- Ga₃BAs₄ in P4̄m2, using the Ga₃BP₄ cell parameters: r2SCAN0 calculated minimum vertical band gap 1.807 eV
- TlLaSTe in R3m: PET-MAD-S 1.6 (machine-learned potential) (remark: without LO-TO splitting) maximum zone-center phonon frequency (no LO-TO splitting) 181 cm-1
- cinnabar-phase CdTe, uniaxially strained by +1% along [11̄00]: DFT-LDA volume 29.3 Å³/atom; vs experiment: unstrained CdTe (F-43m): volume 34.01 Å³/atom (diffraction)
- Ni₂GaAl in P6₃/mmc: PBEsol+DMFT largest long-lived d-shell local moment in the paramagnetic state 0.042 μB, largest instantaneous d-shell magnetic moment 0.969 μB, quasiparticle mass enhancement 1.211
- BaCaCu₂Ga₂ in P3̄m1: HSE06 hybrid DFT calculated band gap Eg 0.00 eV
- BaLa3Pd in Pm-3m: PET-OMAD-S (machine-learned potential) wavenumber of the lowest-lying optical phonon at the Brillouin zone centre (negative if imaginary) -32.34 cm-1
- ScInGaN₃ in P3m1, uniaxially strained by +0.75% along [0001]: PBE0 calculated minimum vertical band gap 3.498 eV
- beta-WB, uniaxially strained by +1.2% along [010]: r2SCAN meta-GGA unit-cell parameter a 3.150 angstrom, lattice constant b 8.559 angstrom, unit-cell parameter c 3.082 angstrom, calculated density 15.56 g/cm^3, mean NN distance 2.087 angstrom, min. B–1NN distance 1.857 angstrom; vs experiment: WB (oC8, Cmcm): a = 3.19 Å (on the paper's own axes); unstrained WB (β, Cmcm): density 16 g/cm³